DFT results

| crystal | symmetry | system | functional | result | experiment |
|---|---|---|---|---|---|
| Al5P2Sb3 | Imm2 | neutral P-on-Sb antisite (site 1 of 2), 30-atom cell | HSE06 hybrid DFT | calculated widest gap near the Fermi level 1.151 eV; calculated gap between filled and empty levels 1.151 eV | - |
| tellurium(VI) oxide | P6322 | - | MN15-L | calculated widest gap near the Fermi level 1.354 eV; calculated gap between filled and empty levels 1.354 eV | TeO3 (R-3c): optical gap = 3.1 eV (at an unstated temperature, by diffuse reflectance) |
| Sb2AsS2 | C2/m | Sb-site Zn (3-fold site), 1 in 12 | vdW-DF-cx | calculated widest gap near the Fermi level 0.369 eV; calculated gap between filled and empty levels 0.000 eV | - |
| MgCu2SiS4 | Pmn21 | Cu-site Pb, 1 in 8 | DFT (PBEsol) | calculated widest gap near the Fermi level 1.244 eV; calculated gap between filled and empty levels 0.000 eV | undoped MgCu2SiS4 (Pmn21): band gap = 3.2 eV (powder, UV/Vis/NIR diffuse reflectance) |
| Pb3SnS4 | Pm | neutral S vacancy (site 4 of 4), 32-atom cell | r2SCAN0 | calculated widest gap near the Fermi level 1.001 eV; calculated gap between filled and empty levels 1.001 eV | - |
| wolframite indium orthotantalate | P2/c | In-site Zn, 1 in 4 | HSE06 hybrid DFT | calculated widest gap near the Fermi level 4.805 eV; calculated gap between filled and empty levels 0.000 eV; net spin moment of the cell 1 μB; largest spin moment on one atom 0.182 μB | - |
| KH2CoPO5 | Pmn21 | - | HISS | calculated widest gap near the Fermi level 6.062 eV; calculated gap between filled and empty levels 6.062 eV; largest spin moment on one atom 2.727 μB | - |
| Y2CS | R-3m | neutral S vacancy, 28-atom cell | PBEsol0 | calculated widest gap near the Fermi level 0.675 eV | - |